Computed values

HSE06 gives Cu5Hg2Al (#139) a calculated E_g of 0.0 eV.

MACE-MPA-0 (machine-learned potential) predicts that K2Li4SbAs (#25) (+2.25% biaxial strain in the (001) plane, other dimensions held) has a strain energy of 4.711 meV atom⁻¹ and an avg. in-plane stress (+ = tension) of 1.246 GPa.

PBEsol+D3(BJ) gives Cs2CaSnO4 (P2/m) (remark: doubtful: it includes the strain energy of another functional's geometry) a formation enthalpy of -2.0 eV atom⁻¹.

AM05 gives La5As4Bi (I4/mmm) a DOS within ~0.2 eV of E_F of 0.095 states/eV per atom.

r²SCAN predicts that HfZrIn6 (#129) has a cell parameter a of 4.315 Å, a c lattice constant of 19.05 Å, a ρ of 8.976 g/cm^3 and an average nearest-neighbor distance of 3.051 Å.

LDA predicts that Al3Ga3S6TeSe2 (#8) (+2% biaxial strain in the (001) plane) has a calculated direct gap E_g,dir of 0.602 eV.

GGA-PBEsol predicts that Ba2UP2O10 (#12) has a calculated direct gap E_g,dir of 2.332 eV.

r²SCAN predicts that V4WC4P (#166) has a DOS within ~0.2 eV of E_F of 0.704 states/eV per atom, an isotropic shear modulus μ (Hill approximation) of 123.0 GPa, a Hill Young's modulus E_H of 321.1 GPa, a second-order elastic constant C11 of 451.1 GPa, a second-order elastic constant C12 of 146.4 GPa and a second-order elastic constant C13 of 208.7 GPa.

MACE-MPA-0 (machine-learned potential) predicts that Ca2Ag2Ni7Au (#6) has a lowest q = 0 optical phonon frequency ν_opt (minus sign if imaginary) of 66.73 1/cm.

DD-PBE0 gives C6Cl4O2 (P21/c) (at 4.5 GPa) a calculated E_g of 2.7 eV.

rev-vdW-DF2 predicts that SnGeSSe3 (#11) has a formation enthalpy of -0.3 eV atom⁻¹.

PET-OMat-S (machine-learned potential) predicts that Pt3PdFe4 (#99) has a B_0 of 180 GPa.

HSE06+D3 predicts that HfSn2Se6 (#148) (+2% biaxial strain in the (0001) plane) has a cell volume per atom of 27 Å³ per atom.

GGA-PBEsol predicts that AgZnAsO4 (#82) has a formation enthalpy of -1.0 eV atom⁻¹.

r²SCAN+D3(BJ) predicts that C22H18Cl2N2Pd (#2) has a cell volume per atom of 10 Å³ per atom. Experimentally, it has a volume of 11.11 Å³/atom (200 K, diffraction).

HSE06 predicts that TiMoSeTe3 (#187) has a calculated E_g of 0.0 eV.

PET-OMat-S (machine-learned potential) predicts that Ce2AsCl2I (#99) has a cell volume per atom of 27 Å³ per atom.

r²SCAN predicts that PdPtNi6 (#187) (spins ferromagnetic) has a total magnetic moment per atom of 0.6 μB/atom.

PET-MAD-S 1.6+D3(BJ) (machine-learned potential) predicts that Ge3Si3N8 (#146) (+1.5% biaxial strain in the (0001) plane, other dimensions held) has a strain energy of 8.686 meV atom⁻¹ and an avg. in-plane stress (+ = tension) of 8.771 GPa.

GGA-PBEsol predicts that SrNiSeO6 (#149) has a B_0 of 116 GPa.

r²SCAN predicts that Sr4Sn3Si (#25) (+3% uniaxial strain along [001]) has a calculated E_g of 0.0 eV.

GGA-PBEsol gives CsCuSe (#194) (on the lattice of TlCuSe) a second-order elastic constant C13 of 64.28 GPa, a second-order elastic constant C33 of 103.7 GPa, a second-order elastic constant C44 of 45.57 GPa, a speed of sound (longitudinal, polycrystalline) of 4.428 km s⁻¹, a speed of sound (shear waves, polycrystal) of 2.296 km s⁻¹ and a θ_D^el of 270.1 K.

PET-OMAD-S (machine-learned potential) gives SrCaY4O8 (#38) (-1.2% biaxial strain in the (001) plane) a strain energy of 3.060 meV atom⁻¹ and an avg. in-plane stress (+ = tension) of -2.894 GPa.

r²SCAN predicts that ZrS (zirconium monosulfide) (#129) (-3% biaxial strain in the (110) plane) has a cell parameter a of 3.564 Å, a c lattice constant of 5.394 Å, a ρ of 5.982 g/cm^3, an average nearest-neighbor distance of 2.540 Å, a minimum first-shell coordination distance d_min of S of 2.540 Å and a longest S bond length in the first coordination shell of 2.752 Å. Experimentally, unstrained ZrS (P4/nmm) has a = 3.55, c = 6.31 Å (diffraction).

vdW-DF gives WAs2 (tungsten diarsenide) (#12) (+2.4% biaxial strain in the (100) plane) a DOS within ~0.2 eV of E_F of 0.383 states/eV per atom.

GFN1-xTB (tight binding) predicts that In3Ga4AlP8 (Pm) (+6.75% shear strain between [100] and [010]) has a strain energy of 7.916 meV atom⁻¹ and a shear stress τ of 1.608 GPa.

HSE06+BSE gives NbNO2F6 (#12) (at 0.5 GPa) a binding energy of the first direct exciton of 3.080 eV, a lowest bright exciton energy of 4.265 eV and a refractive index n at 589 nm with electron-hole interaction of 1.654.

r²SCAN+rVV10 predicts that HfZrTiSnS8 (#10) has a cell volume per atom of 22 Å³ per atom.

LDA gives 2H-aluminum phosphide (-0.75% biaxial strain in the (0001) plane) a lowest q = 0 optical phonon frequency ν_opt (minus sign if imaginary) of 98.23 1/cm, a direction-averaged optical dielectric constant of 8.416, a static refractive index n(0) averaged over directions of 2.901 and a linear birefringence (e-ray index minus o-ray index) of 0.074. Experiment gives unstrained AlP (F-43m) an electronic permittivity of 7.56. Experiment gives unstrained AlP (zincblende, F-43m) a refractive index of 3 (at 500 nm).

r²SCAN predicts that Sr2CuZn2Sb3 (#194) (at 1 GPa) has a cell volume per atom of 26 Å³ per atom.

SevenNet-0 (machine-learned potential) gives BaSrSe2O8 (#164) (on the lattice of BaSrS2O8) an isotropic shear modulus μ (Hill approximation) of 15.55 GPa, a Hill Young's modulus E_H of 43.46 GPa, a second-order elastic constant C11 of 94.35 GPa, a second-order elastic constant C12 of 61.12 GPa, a second-order elastic constant C13 of 54.44 GPa and a second-order elastic constant C33 of 103.9 GPa.

r²SCAN gives Mg3LuSc2N3O3 (#12) a CBM effective mass of 0.26 m₀.